Within DFT-HSE06, Ba1 P2 (space group P2_1/c) is found to have a calculated minimum direct band gap of 1.15 eV and a calculated band gap with SOC of 1.15 eV.

Cu1 Ga3 P2 Se2 (space group P-4m2) was studied in DFT-HSE06, where its calculated minimum direct band gap equals 1.57 eV and its calculated band gap with SOC equals 1.52 eV.

6H-SiC (space group P6_3mc) was studied in DFT-HSE06, where its calculated minimum direct band gap equals 4.13 eV, its mass density equals 3.24 g/cc and its ΔE vs. competing phases equals -276 meV/atom. As measured, it has a density of 3.217 g/cm³ (6H, X-ray). As measured, SiC (3C, F-43m) has a smallest direct gap of 5.8 eV (X5v-X1c critical point transition, assigned with band calculation, reflectivity).

Ga1 N2 Y1 (space group Pna2_1) was studied in DFT-HSE06, where its calculated minimum direct band gap equals 3.61 eV, its mass density equals 5.43 g/cc and its ΔE vs. competing phases equals 177 meV/atom.

α-Gd2Mo3O12 was studied in DFT-HSE06, where its calculated minimum direct band gap equals 4.70 eV.

Fe1 Nb1 O4 (space group C2/m) was studied in DFT-HSE06, where its calculated minimum direct band gap equals 3.82 eV and its calculated band gap with SOC equals 3.66 eV. Measurements on Fe1 Nb1 O4 (phase not stated) find a band gap of 2.05 eV (indirect, photoelectrolysis quantum efficiency). Measurements on Fe1 Nb1 O4 (alloy, Pbcn) find a band gap of 2.08 eV (photoelectrochemical spectral response).

Within DFT-HSE06, F1 O3 Se1 Y1 (space group P2_1/c) is found to have a calculated minimum direct band gap of 5.97 eV and a calculated band gap with SOC of 5.79 eV.

Cu3 P1 S1 Se3 (space group Cm) was studied in DFT-HSE06, where its calculated minimum direct band gap equals 1.29 eV and its calculated band gap with SOC equals 1.10 eV.

ordered Sr0.2Ca0.8O (space group C2/m) was studied in DFT-HSE06, where its calculated minimum direct band gap equals 5.47 eV.

Within DFT-HSE06, CaSn(BO3)2 (space group R-3) is found to have a calculated minimum direct band gap of 6.23 eV.

Mg3Al2Se6 (space group R3) was studied in DFT-HSE06, where its calculated minimum direct band gap equals 3.19 eV and its calculated band gap with SOC equals 3.12 eV.

Bi2 Ca4 O9 (space group P-3c1) was studied in DFT-HSE06, where its calculated minimum direct band gap equals 3.25 eV.